First-principles data

GGA-PBEsol run on Hg2Zn2S3Se (P3m1), neutral Hg vacancy (next to 1 S and 3 Se), 32-atom cell finished: mean outward shift of the defect site's first shell of neighbours = -0.335 Å, largest shift of a host atom = 0.404 Å
r²SCAN run on IrTe2, slab model of the (100) surface, ~10 Å thick finished: work function = 4.9 eV
PBEsol+D3 run on 4H-SnS2 (P63mc, No. 186), 2D sheet, 2-layer finished: computed band gap = 1.4 eV [measured: bulk SnS2 (4-layer polytype, P63mc): band gap = 2.22 eV (optical absorption)]
WC run on Co2NiCu (I4/mmm, No. 139) finished: density of states within about 0.2 eV of the Fermi level = 1.156 states/eV per atom, mean Fermi velocity = 2.660 10⁵ m/s, spin polarisation near the Fermi level = -71.58 %, largest spin moment on one atom = 1.663 μB
WC run on SnZnS2, 2D sheet (remark: doubtful) finished: ionization potential = 6.1 eV
r²SCAN run on ordered Sn0.25Si0.75 (R-3m, No. 166), neutral missing silicon atom (next to 1 Si and 3 Sn), 32 atoms/cell finished: density of states within about 0.4 eV of the Fermi level = 0.162 states/eV per atom
PBE+D3(BJ) run on ordered Ta0.5Nb0.5S2 (Cm, No. 8) finished: lattice constant a = 12.00 Å, lattice constant b = 3.298 Å, lattice constant c = 5.726 Å, density = 5.971 g/cm³, mean distance to the nearest neighbour = 2.459 Å, β of the conventional cell = 99.30 °
LDA (VWN) run on ordered Hf0.5Zr0.5H2 (C2/m, No. 12) finished: density of states within about 0.4 eV of the Fermi level = 0.229 states/eV per atom
GGA-PBE run on B5N2P2As (Cm, No. 8), neutral missing arsenic atom, 40-atom host supercell, chemical potentials taken from the elemental phases finished: defect formation energy = 2.6 eV
r²SCAN+SOC run on NbW2MoS8 (Pmm2, No. 25), neutral missing tungsten atom (site 2 of 2), 24 atoms/cell finished: density of states within about 0.4 eV of the Fermi level = 0.548 states/eV per atom
GGA-PBE run on Cs2PdHgI6 (I4/mmm, No. 139) finished: density = 4.936 g/cm³, mean distance to the nearest neighbour = 3.001 Å, lattice constant a = 8.673 Å, lattice constant c = 11.93 Å, mean distance from I to its nearest neighbour = 2.676 Å
r²SCAN run on ordered Ga2Sn0.5Si0.5O5 (Amm2, No. 38), neutral missing oxygen atom (site 4 of 6), 48-atom host supercell, chemical potentials taken from the elemental phases finished: defect formation energy = 5.0 eV
LDA run on D019 Ni3Sn(0001) surface, t_film = 8.4 Å (remark: doubtful) finished: density of states within about 0.2 eV of the Fermi level = 0.857 states/eV per atom
GGA-PBE run on tetragonal SrTiO3 (I4/mcm), (100) surface, 11.1 Å film finished: ionization potential = 6.2 eV [measured: SrTiO3 (cubic perovskite, Pm-3m): ionisation energy = 7.5 eV ((001) face, photoelectron spectroscopy)]
revPBE run on rock-salt ScBi (Fm-3m), (110) surface, 6.3 Å film finished: work function = 3.6 eV
PBE+D3(BJ) run on BaSeS(010) surface (Cc, No. 9), t_film = 7.2 Å finished: electron affinity = 2.7 eV
GGA-PBE run on TiHf2NbO8 (C2/m) finished: volume = 12 Å³ per atom
GGA-PBE run on Ta2CS(11-20) surface (R-3m, No. 166), t_film = 11.3 Å finished: work function = 4.0 eV
GGA-PBE run on ordered ZnTe0.5Se0.25S0.25 (P-42m, No. 111) finished: computed band gap = 0.8 eV
rSCAN run on willemite-II Si3N4 (I-43d, No. 220), neutral missing silicon atom, 28 atoms/cell finished: net spin moment of the cell = 4 μB, largest spin moment on one atom = 0.509 μB
GGA-PBE run on Ti2CN(110) surface (P4/mmm, No. 123), t_film = 6.4 Å finished: density of states within about 0.2 eV of the Fermi level = 0.319 states/eV per atom
GGA-PBEsol run on BaHfGe2Cl (Cc), Sn substituting for Ge (4-fold site), 12.5% Sn finished: density of states within about 0.4 eV of the Fermi level = 0.429 states/eV per atom
PET-OMat-S (machine-learned potential) run on NiFe (Cmmm, No. 65) finished: volume = 11 Å³ per atom [measured: NiFe (P4/mmm): volume = 11.49 Å³/atom (diffraction)]
revPBE run on beta-FeB(001) surface, t_film = 7.9 Å finished: density of states within about 0.2 eV of the Fermi level = 0.629 states/eV per atom, spin polarisation near the Fermi level = -35.40 %, largest spin moment on one atom = 1.963 μB
GGA-PBE run on NbW2CN2 (P-6m2), (11-20) surface, 8.7 Å film finished: work function = 4.6 eV
GGA-PBE run on HfSnO4(001) surface (P21/c, No. 14), t_film = 5.4 Å finished: ionization potential = 6.9 eV
HSE06@PBE run on HfSiO4(010) surface (Cmmm, No. 65), t_film = 9.8 Å finished: ionization potential = 8.1 eV
GGA-PBEsol run on pilsenite (Bi4Te3), (11-20) slab, t_film = 8.9 Å finished: electron affinity = 4.0 eV
LDA run on GeBiSbTe4 (R3m, No. 160), neutral antimony on the bismuth site, 28-atom host supercell, chemical potentials taken from the elemental phases (remark: doubtful: it includes the strain energy of another functional's geometry) finished: defect formation energy = 0.3 eV
r²SCAN run on TiVO4(100) surface (I-4m2, No. 119), t_film = 7.5 Å finished: electron affinity = 4.8 eV
LDA run on NbSiC2 (P63mc, No. 186) finished: density of states within about 0.4 eV of the Fermi level = 0.397 states/eV per atom
GGA-PBEsol run on ordered Mg0.2Cd0.8Se(100) surface (I-4m2, No. 119), t_film = 6.4 Å finished: mean distance to the nearest neighbour = 2.578 Å, distance between the film's outermost nuclei = 4.650 Å, shortest distance between two atoms = 2.510 Å